With r2SCAN+rVV10, we obtain for WRu2 [P21/m, #11] a V/N of 14.2 A^3/atom. Calculations on BaSr2UN4 [Fmm2, #42] with DFT (r2SCAN) yield a V/N of 18.7 A^3/atom. Calculations on Sc2HfN3 [C2/m, #12] with DFT (r2SCAN) yield a V/N of 11.4 A^3/atom. With hybrid DFT (HSE06), we obtain for BaGaIO6 [P312, #149] a V/N of 14.9 A^3/atom. With optB88-vdW, we obtain for Bi3Se4 [R-3m] a V/N of 29.7 A^3/atom. Experiment gives it a volume of 29.67 Å³/atom (diffraction). Calculations on cubic perovskite BaFeO3 with r2SCAN+U yield a V/N of 12.4 A^3/atom. Experiment gives BaFeO3 (R3m) a volume of 13.08 Å³/atom (293 K, diffraction). Calculations on scheelite-type NaNdMo2O8 with DFT (r2SCAN) yield a V/N of 13.4 A^3/atom. With vdW-DF-cx, we obtain for TaNbSe [P4/nmm, #129] a V/N of 18.3 A^3/atom. Calculations on HoPt4B [P6/mmm, #191] with DFT (r2SCAN) yield a V/N of 16.0 A^3/atom. Calculations on VN [Fm-3m, #225] with DFT-PBEsol yield a V/N of 8.4 A^3/atom. Experimentally, it has a volume of 8.79 Å³/atom (diffraction). Calculations on Ba3NiTa2O9 [P-3m1, #164] with r2SCAN+U yield a V/N of 13.6 A^3/atom. When it is measured, the volume is 13.53 Å³/atom (diffraction). Calculations on Pd2Se3 [Pbcn, #60] with r2SCAN+rVV10 yield a V/N of 19.5 A^3/atom. With r2SCAN+rVV10, we obtain for Sr2ZnMoO6 [I4/m, #87] a V/N of 12.3 A^3/atom. Experiment gives Sr2ZnMoO6 (I4/m) a volume of 12.46 Å³/atom (diffraction). With DFT (r2SCAN), we obtain for BaSr2IrO5 [Immm, #71] a V/N of 15.2 A^3/atom. With DFT (r2SCAN), we obtain for Ca6Rh2In [Immm, #71] a V/N of 28.2 A^3/atom. With DFT (r2SCAN), we obtain for Nb6Co16Si7 G phase a V/N of 12.0 A^3/atom. Calculations on CdInSbTe [Pca21, #29] with r2SCAN+rVV10 yield a V/N of 34.7 A^3/atom. With DFT (r2SCAN), we obtain for SrGeSe2 [P21/c, #14] a V/N of 28.8 A^3/atom. With DFT (r2SCAN), we obtain for milotaite (PdSbSe) a V/N of 21.7 A^3/atom. In the lab, PdSbSe (P213) shows a volume of 21.02 Å³/atom (diffraction). With DFT (r2SCAN), we obtain for Fe5CoGa2 [Pbam, #55] a V/N of 12.1 A^3/atom. With r2SCAN+rVV10, we obtain for NaCdCl3 [Pnma, #62] a V/N of 24.4 A^3/atom. Calculations on TbFeSi [P4/nmm, #129] with DFT (r2SCAN) yield a V/N of 18.2 A^3/atom. With hybrid DFT (HSE06), we obtain for DyPaO4 [P4/mmm, #123] a V/N of 12.7 A^3/atom. Calculations on Mn3Pd3Au2 [Cmmm, #65] with DFT (r2SCAN) yield a V/N of 15.5 A^3/atom.